| Formula | Space group | Case | Method | Calculated bandgap energy [eV] | expt. |
|---|---|---|---|---|---|
| LiAlTi2O6 | No. 123 | - | DFT-LDA | 0.82 | - |
| ordered InAs0.5Sb0.5 | No. 156 | uniaxial strain ∥ [0001]: +3% | GGA-PBE | 0.00 | InAs0.5Sb0.5 (alloy, zinc blende, F-43m): band gap 0.11 eV (film, 5 K, magneto-infrared transmission) |
| wurtzite GaN | P63mc | - | GGA-PBEsol | 1.90 | band gap 3.39 eV (2H, direct) |
| B1 CsI | - | - | DFT-LDA | 3.67 | CsI (B2 (CsCl-type), Pm-3m): band gap 6.3 eV |
| Ca2H2ClBr | No. 99 | (001)-plane biaxial strain: -3% | HSE | 5.09 | - |
| ordered HfGe0.5Si0.5O4 | No. 82 | (110)-plane biaxial strain: +1.2% | GGA-PBEsol | 4.41 | - |
| ordered Mg0.5Zn0.5Cl2 | No. 10 | at the lattice parameters of CdZnCl4 | DFT-LDA | 3.67 | - |
| MoTe4Br | - | sheet, +2% uniaxial strain in its plane, at right angles to a shortest lattice vector | HSE06@PBE | 1.51 | - |
| HfSnO4 | No. 14 | uniaxial strain ∥ [001]: +1% | HSE06@PBE | 4.33 | - |
| LiBiO3 | No. 167 | +2% (0001) biaxial strain, out-of-plane dimension fixed | PBE0@PBE | 1.99 | unstrained LiBiO3 (Pccn): optical gap 1.63 eV (diffuse reflectance) |
| ordered Ba0.5Ca0.5TiO3 | No. 225 | at the lattice parameters of BaSrTi2O6 | B3LYP | 3.62 | - |
| InGaNAs | No. 6 | (001)-plane biaxial strain: +1% | GGA-PBE | 0.00 | - |
| Li3Al2Bi2 | C2/m | -2.4% biaxial strain in the (100) plane | GGA-PBEsol | 0.00 | - |
| VNb2GeSi5 | No. 107 | under an applied pressure of 9 GPa | GGA-PBE | 0.00 | - |
| ordered MoSe1.5Te0.5 | No. 156 | (0001)-plane biaxial strain: -0.75% | PBE+D3(BJ) | 0.60 | MoSe1.5Te0.5 (alloy, P63/mmc): optical gap 1.42 eV (1 layer, photoluminescence peak) |
| SiC | P3m1 | +1.5% biaxial strain in the (10-10) plane | HSE | 2.48 | unstrained SiC (3C): band gap 2.3 eV (indirect; same value listed for 0 K and room temperature) |
| K3ScI6 | No. 225 | - | HSE | 3.56 | - |
| W2PtSe2Te4 | No. 156 | - | HSEsol | 0.00 | - |
| Ga3AlPAs3 | Cm | +0.8% biaxial strain in the (010) plane | PBE0@PBE | 2.30 | - |
| LuNbO4 | No. 115 | at the lattice parameters of ScNbO4 | GGA-PBE | 1.37 | - |
| rock-salt KBr | - | - | HSE | 5.48 | band gap 7.3 eV (threshold of recombination-luminescence excitation) |
| Sc2InN3 | No. 12 | +1.8% shear deformation between [010] and [001] | RPBE | 1.43 | - |
| AlB2N3 | Amm2 | - | HSE | 3.84 | - |
| tetragonal PbTiO3 | No. 99 | +2% (001) biaxial strain, out-of-plane dimension fixed | r²SCANh | 3.10 | - |
| In2GaP2As | No. 156 | - | HSE06+D3(BJ) | 1.00 | - |
| MoN | No. 194 | - | BLYP | 0.00 | MoN (hexagonal, ordered, P63mc): band gap 0 eV (a metal, no gap) |
| V2O5 | Pmma | on the lattice of Ta2O5 | revTPSS | 0.00 | unstrained V2O5 (Pmmn): optical gap 2.31 eV (powder, diffuse reflectance) |
| HfVS4 | - | two-dimensional crystal, at the lattice parameters of HfVSe4 | DFT-LDA | 0.00 | - |
| YLuO3 | No. 156 | - | PBE0@PBE | 6.61 | - |
| Nb2O5 | C2/m | - | HSE03 | 3.75 | Nb2O5 (orthorhombic, Pbam): band gap 3.5 eV |
| ordered Sn0.5Ge0.5O2 | No. 65 | - | PBE0@PBE | 3.07 | - |
| InSbSeTe2 | - | two-dimensional crystal | r²SCAN | 0.77 | - |